Computed values

BeZnSe2(110) surface (I-42d, tetragonal), 3.9 Å thick layer by PBEsol+D3(BJ) => conduction band minimum below the vacuum level 2.83 eV
bismuth telluride (R-3m, rhombohedral), two-dimensional crystal, 2-layer by DFT-PBE => conduction band minimum below the vacuum level 4.40 eV [expt.: Bi2Te3 (R-3m): electron affinity = 5.2 eV]
C3Si(11-20) surface (R3m, rhombohedral), 7.1 Å thick layer by DFT-PBE => average nearest-neighbor distance ⟨d_NN⟩ 1.589 Å, slab thickness between the outermost nuclei 5.935 Å, smallest interatomic separation 1.433 Å
M'-yttrium tantalate(010) surface, 16.6 Å thick layer by DFT-PBEsol => conduction band minimum below the vacuum level 3.50 eV
zincblende copper(I) chloride(110) surface (F-43m, cubic), 9.4 Å thick layer by PET-OMAD-S (machine-learned potential) => surface energy γ 0.01 J/m²
TiZrS2Se2 (P-3m1, trigonal), neutral vacancy on the Ti sublattice, periodic cell with 24 atoms by PBE+D3(BJ) => mean radial displacement of the defect's first coordination shell (positive outward) 0.052 Å, max. displacement of host atoms 0.108 Å
spinel CoCr2O4 (Fd-3m) by DFT-r2SCAN (remark: doubtful: the run may have ended in a false, metastable or unconverged electronic or spin state) => calculated largest energy gap near the Fermi level 0.485 eV, calculated E_LUMO − E_HOMO 0.000 eV [expt.: band gap = 2.5 eV (single crystal, 10 K, optical conductivity onset from reflectivity)]
HfVTi2Si8 (Cm, monoclinic) by DFT-PBEsol => E_form -0.58 eV per atom